DFT results

With DFT-LDA, we obtain for a 2D form of MoWSTe3 (remark: doubtful) an electron affinity (EA) of 3.7 eV. Calculations on TiNiLa2O6 (Fm-3m, cubic) with rVV10+U yield a magnetic moment of 0.2 Bohr magnetons per atom. Calculations on Al3GaP4 (Cm, monoclinic) with r2SCAN meta-GGA yield a formation energy per atom of -0.7 eV atom⁻¹. With DFT-LDA, we obtain for SnSi4Ge5 (R3m, rhombohedral) (remark: doubtful: it includes the strain energy of another functional's geometry) a formation energy per atom of 0.1 eV atom⁻¹. With DFT-LDA, we obtain for PbMgS2 (P4/mmm, tetragonal) a min. optical phonon freq. at Γ (imag. as negative) of 36.20 cm^-1. With rev-vdW-DF2, we obtain for NbPtSe2Te2 (P3m1, trigonal) a calculated energy band gap of 0.0 eV. With DFT (PBE), we obtain for AlNiMn (P6_3/mmc, hexagonal) (+2% [1-100] uniaxial strain, lateral dimensions fixed) a magnetic moment of 1.1 Bohr magnetons per atom. With PET-OMat-S (machine-learned potential), we obtain for Mn2HgSi (P4/mmm) a bulk elastic modulus of 111 GPa. Calculations on Sn2PtCoBa (P4/nmm, tetragonal) with DFT (PBE) yield a mean atomic volume of 24 Å³ per atom. With DFT (PBEsol), we obtain for Sb2MnFeO6 (R3, rhombohedral) an a-axis length of 5.524 angstrom, a c of 13.64 angstrom, a volumetric mass density of 6.221 g/cm^3 and a mean nearest-neighbor separation of 1.958 angstrom. With DFT-LDA, we obtain for Ni3Si5Bi (P3m1) a mean atomic volume of 15 Å³ per atom. With r2SCAN meta-GGA, we obtain for PbCu4P10 (R3m, rhombohedral) a conduction-band effective mass of 0.21 m_0. Calculations on InGaN2 (P3m1) (-1% biaxial strain in the (0001) plane) with DFT (PBEsol) yield an a-axis length of 3.321 angstrom, a c of 5.533 angstrom, a volumetric mass density of 6.681 g/cm^3, a mean nearest-neighbor separation of 1.986 angstrom, a shortest Ga nearest-neighbour distance of 1.919 angstrom and a maximum distance from Ga to its first-shell neighbors of 2.009 angstrom. With r2SCAN meta-GGA, we obtain for Mo5W3N8 (Pm, monoclinic) an a-axis length of 4.930 angstrom, a unit-cell parameter b of 2.839 angstrom, a c of 11.46 angstrom, a volumetric mass density of 11.83 g/cm^3, a mean nearest-neighbor separation of 2.153 angstrom and a β (conventional cell) of 90.00 degrees. Calculations on NaYIr5Au5 (Cmm2) with vdW-DF-cx yield an electronic density of states near the Fermi level (within about 0.4 eV) of 0.698 states/eV per atom. Calculations on HgMgNF (P3m1, trigonal) with r2SCAN meta-GGA yield a calculated energy band gap of 0.0 eV. With PBE+D3(BJ), we obtain for Se (C2/m) an a-axis length of 6.729 angstrom, a unit-cell parameter b of 3.790 angstrom, a c of 5.166 angstrom, a volumetric mass density of 5.974 g/cm^3, a mean nearest-neighbor separation of 2.665 angstrom and a β (conventional cell) of 91.26 degrees. In the lab, Se (γ) shows a density of 4.82 g/cm³. Calculations on B1 zinc oxide with PET-OMat-S (machine-learned potential) yield a bulk elastic modulus of 160 GPa. Measurements on it find a bulk modulus of 194 GPa (powder, 300 K, high-pressure X-ray diffraction). With GFN1-xTB (tight binding), we obtain for cubic boron arsenide (F-43m, cubic) a Voigt–Reuss–Hill shear modulus of 129.0 GPa, a VRH-averaged elastic modulus E of 304.2 GPa, a single-crystal elastic constant C11 of 289.8 GPa, a single-crystal elastic constant C12 of 91.95 GPa and a single-crystal elastic constant C44 of 154.1 GPa. In experiments on BAs (F-43m), the shear modulus is 128 GPa (zinc blende, single crystal, from measured elastic constants), the Young's modulus is 388 GPa (cubic, single crystal), the C11 is 285 GPa (cubic, single crystal, 298 K), the C12 is 79.5 GPa (cubic, single crystal, 298 K) and the C44 is 173 GPa (single crystal, 295 K, picosecond interferometry). With DFT-LDA, we obtain for Ge2SSe (Amm2, orthorhombic) (remark: doubtful) a directionally averaged hole effective mass (harmonic mean) of 0.128 m_0. With DFT (PBE), we obtain for AlInGa6Sb8 (F-43m) a calculated energy band gap of 0.0 eV. Calculations on Cd2SeSO8 (Pm) (+1% biaxial strain in the (001) plane) with DFT (PBE) yield an a-axis length of 5.042 angstrom, a unit-cell parameter b of 6.677 angstrom, a c of 4.966 angstrom, a volumetric mass density of 4.611 g/cm^3, a mean nearest-neighbor separation of 1.703 angstrom and a shortest O nearest-neighbour distance of 1.474 angstrom. Calculations on Ta2LiNaO6 (R3, rhombohedral) with MACE-MPA-0 (machine-learned potential) yield a bulk elastic modulus of 103 GPa. With DFT (PBE), we obtain for Al2GaN3 (Cm, monoclinic) an average Ga-site bond length (4 nearest neighbors) of 1.962 angstrom. Calculations on VHfO4 (I-4m2, tetragonal) (AFM, alternating (110) planes) with DFT (PBEsol) (remark: doubtful) yield an electronic density of states near the Fermi level (within about 0.4 eV) of 0.509 states/eV per atom. With DFT-LDA, we obtain for InAgHf2 (P4mm, tetragonal) a mean atomic volume of 20 Å³ per atom. With PBE+D3(BJ), we obtain for LiGaSe2 (lithium gallium selenide) (P-6m2, hexagonal) a formation energy per atom of -0.4 eV atom⁻¹. Calculations on WTiO4 (Cmmm, orthorhombic) with DFT (PBE) yield a bulk elastic modulus of 234 GPa. With PBE+D3(BJ), we obtain for Cd2Zn2Se3Te (P3m1, trigonal) a directionally averaged hole effective mass (harmonic mean) of 0.221 m_0. Calculations on Ni3Sn2Bi2 (C2/m) (-3% biaxial strain in the (010) plane, other dimensions held) with DFT-LDA yield an electronic density of states near the Fermi level (within about 0.2 eV) of 0.398 states/eV per atom. Calculations on a 2D form of NbLuSe4 (uniaxial strain of -0.75% in the sheet plane, transverse to the shortest primitive vector) with DFT (PBE) yield an in-plane strain perpendicular to the loading direction of 0.151 %. Calculations on Pb2ZrTiO6 (PZT 50/50) (R3m, rhombohedral) (under uniaxial strain of -1% in the [0001] direction) with DFT (PBEsol) yield a calculated energy band gap of 2.5 eV.